{"compound": "Hf5CN4(100) surface", "space_group": "C2/m, #12", "system": "4.6 Å slab", "method": "DFT (r2SCAN)", "mean distance to the nearest neighbour [Å]": 2.079, "distance between the film's outermost nuclei [Å]": 3.299, "shortest distance between two atoms [Å]": 2.026}
{"compound": "ScAgF4(010) surface", "space_group": "P21/c, #14", "system": "5.2 Å slab", "method": "hybrid DFT (HSE06)", "remark": "doubtful: it includes the strain energy of another functional's geometry", "surface energy [J/m2]": 0.18}
{"compound": "Ni2Cu(010) surface", "space_group": "C2/c, #15", "system": "8.6 Å slab", "method": "DFT (r2SCAN)", "density of states within about 0.2 eV of the Fermi level [states/eV per atom]": 1.143, "spin polarisation near the Fermi level [%]": -71.03, "largest spin moment on one atom [μB]": 0.828}
{"compound": "HfZr2N(100) surface", "space_group": "Cmc21, #36", "system": "4.8 Å slab", "method": "DFT (PBEsol)", "density of states within about 0.2 eV of the Fermi level [states/eV per atom]": 1.005}
{"compound": "GaAl2N3", "space_group": "Cc, #9", "method": "DFT (PBEsol)", "onset of strong absorption (10 per μm) [eV]": 4.476, "reflectance at 589 nm [%]": 16.20, "refractive index at 589 nm": 2.347, "extinction coefficient at 589 nm": 0.000, "refractive index at 193 nm": 3.049, "extinction coefficient at 193 nm": 1.181, "expt.": "GaAl2N3 (alloy, P63mc): refractive index 2.176 (film, in the basal plane, prism coupling at 632.8 nm)"}
{"compound": "MgHf5Ir6", "space_group": "C2/m, #12", "system": "point defect Ru_{Ir} (next to 6 Hf, 4 Ir and 2 Mg), 1 of 12 replaced", "method": "DFT (LDA)", "density of states within about 0.4 eV of the Fermi level [states/eV per atom]": 0.587}
{"compound": "Pb2HgSnSe4", "space_group": "P2/m, #10", "method": "DFT (PBEsol)", "volume [Å³/atom]": 26.3}
{"compound": "SnTeS4", "space_group": "C2/m, #12", "method": "DFT (LDA)", "mean electron mass [m_e]": 0.48}